First-principles data

- AuBiO2 in P4mm, No. 99: DFT-r2SCAN cell volume per atom 16 Å3/atom
- Bi3Te2Se in P3m1, -0.8% biaxial strain in the (0001) plane: PET-MAD-S 1.6+D3(BJ) (machine-learned potential) cell volume per atom 33 Å3/atom
- Ge3SiO8 in P2, No. 3, -2.25% biaxial strain in the (100) plane: PET-OMAD-S (machine-learned potential) cell volume per atom 9 Å3/atom
- Na3LiS4 in P-3m1, No. 164, +1.2% biaxial strain in the (0001) plane: PET-MAD-S 1.6+D3(BJ) (machine-learned potential) cell volume per atom 20 Å3/atom
- Na3In in I4/mmm, No. 139, at 4 GPa: DFT-PBE cell volume per atom 25 Å3/atom
- CoSe in P63/mmc: MACE-MPA-0 (machine-learned potential) cell volume per atom 15 Å3/atom [lab value: volume = 15.12 Å³/atom (diffraction)]
- TaReS3Te in P3m1: PBE+D3(BJ) cell volume per atom 20 Å3/atom
- Nb3TiN4 in P-6m2, No. 187, -1% biaxial strain in the (0001) plane: DFT-PBE cell volume per atom 10 Å3/atom
- YGaN2 in Cm, No. 8: MACE-MPA-0 (machine-learned potential) cell volume per atom 15 Å3/atom
- Ni2InSb in P2_1, No. 4, at 12 GPa: DFT-PBEsol cell volume per atom 15 Å3/atom
- BaPbHf2O6 in Pmm2, No. 25: MACE-MPA-0 (machine-learned potential) cell volume per atom 15 Å3/atom
- Ni4Hg3Sn3 in P2/m, No. 10, +0.75% biaxial strain in the (001) plane: DFT (LDA) cell volume per atom 17 Å3/atom